Computed values

[HSEsol+SOC] CsInHgSe2 in Cmme (remark: doubtful: the gap is so narrow that the bands may be crossed or inverted): calculated band gap = 0.1 eV
[GW (G0W0 from r2SCAN)] tetragonal Ca3HfTiO7 in I4mm, P = 8 GPa: calculated band gap = 3.8 eV
[mBEEF] monoclinic SbSe2 in C2/m: calculated band gap = 1.0 eV
[DFT-HSE06] monoclinic Pb3SnS4 in C2/c: calculated band gap = 0.5 eV
[HSE03] orthorhombic TiNbW2Al12 in Pmmm: calculated band gap = 0.0 eV
[r2SCAN+D3(BJ)] triclinic C6H5BrN2 in P-1: calculated band gap = 2.2 eV
[OFR2] ThCr2Si2-type BaPd2As2 in I4/mmm: calculated band gap = 0.0 eV [experimental value: band gap = 0 eV (a metal, no gap)]
[HSE06+D3] triclinic C10H6Se2 in P-1, (001)-plane biaxial strain: -1%: calculated band gap = 3.1 eV
[DFT (LDA)] triclinic ZrS2I2 in P-1: calculated band gap = 1.1 eV
[WC] Ca2Cu2ZnO2S2 in I4/mmm, -1.5% biaxial strain in the (100) plane: calculated band gap = 1.0 eV
[DFT-PBEsol] rhombohedral Sc6WO12 in R-3, -1% [1-100] uniaxial strain: calculated band gap = 3.2 eV
[DFT-r2SCAN] trigonal InSnO3 in P-31m: calculated band gap = 1.4 eV